{"formula": "tetragonal TaMn₄Mo₅", "sg": "#123", "xc": "PET-OMat-S (machine-learned potential)", "E_f [eV per atom]": 0.09}
{"formula": "tetragonal MnFe₂Ni", "sg": "#123", "xc": "PBEsol+DMFT", "largest screened d-shell local moment in the paramagnetic phase [μB]": 1.099, "largest instantaneous d-electron local moment [μB]": 2.172, "quasiparticle mass renormalisation": 2.323}
{"formula": "monoclinic Pb₃Sn₂ZnS₆", "sg": "#12", "xc": "PBEsol", "average Zn-site bond length (6 nearest neighbors) [Å]": 2.638}
{"formula": "orthorhombic CdPbMg₂O₄", "sg": "#25", "xc": "r2SCAN", "onset energy of strong light absorption (abs. coeff. 10/μm) [eV]": 2.704, "R(589 nm) [%]": 15.75, "index of refraction at 589 nm": 2.316, "optical constant k at λ = 589 nm": 0.010, "index of refraction at 193 nm": 1.812, "optical constant k at λ = 193 nm": 1.062}
{"formula": "monoclinic LuV₂O₆", "sg": "#12", "xc": "r2SCAN", "cell volume per atom [Å3/atom]": 13.8}
{"formula": "α-MoO₃", "sg": "#62", "case": "+1.6% equibiaxial strain in (100), other strain components zero", "observed": "MoO3 (orthorhombic alpha-MoO3, Pnma): smallest direct gap = 3.2 eV (nanostructure, diffuse reflectance spectroscopy)", "xc": "HSE06", "calculated minimum vertical band gap [eV]": 4.351}
{"formula": "trigonal Nb₃Mn₅Co₃Al", "sg": "#156", "xc": "PET-OMat-S (machine-learned potential)", "bulk elastic modulus [GPa]": 193}
{"formula": "tetragonal CuGa₄AlTe₈", "sg": "#111", "case": "-1.5% uniaxial deformation along [001]", "xc": "r2SCAN", "calculated band gap [eV]": 0.57}
{"formula": "orthorhombic BaPd₃O₄", "sg": "#65", "xc": "r2SCAN", "E_f [eV per atom]": -1.05}
{"formula": "tetragonal TiAu₂In", "sg": "#123", "observed": "TiAu2In (Fm-3m): volume = 17.38 Å³/atom (diffraction)", "xc": "PBEsol", "cell volume per atom [Å3/atom]": 17.9}
{"formula": "BaCu2SnGe", "sg": "I4mm", "case": "+1.2% biaxial strain in the (001) plane", "xc": "HSE06", "electronic density of states near the Fermi level (within about 0.2 eV) [states/eV per atom]": 0.339, "E(ε) − E(0) [meV/atom]": 2.123, "mean in-plane stress (negative in compression) [GPa]": 1.221}
{"formula": "monoclinic Ca₂CrTaO₆", "sg": "#12", "xc": "r2SCAN", "E_f [eV per atom]": -3.15}
{"formula": "orthorhombic Mn₃B", "sg": "#62", "case": "same cell size and shape as Mn₃C", "xc": "PBEsol", "electronic density of states near the Fermi level (within about 0.4 eV) [states/eV per atom]": 1.089}
{"formula": "tetragonal LaRhTl₄Si₂", "sg": "#123", "xc": "r2SCAN+SOC", "cell volume per atom [Å3/atom]": 23.7}
{"formula": "orthorhombic ordered Sr₂Cu₃Al₀.₅Ga₀.₅", "sg": "#42", "xc": "HSE06", "calculated band gap [eV]": 0.00}
{"formula": "EuFCl", "sg": "P4/nmm", "case": "+2% uniaxial strain along [001]", "xc": "r2SCAN", "largest local magnetic moment (spin contribution) [μB]": 6.598, "E(ε) − E(0) [meV/atom]": 1.005, "longitudinal stress in uniaxial tension (+) or compression (−) [GPa]": 1.000}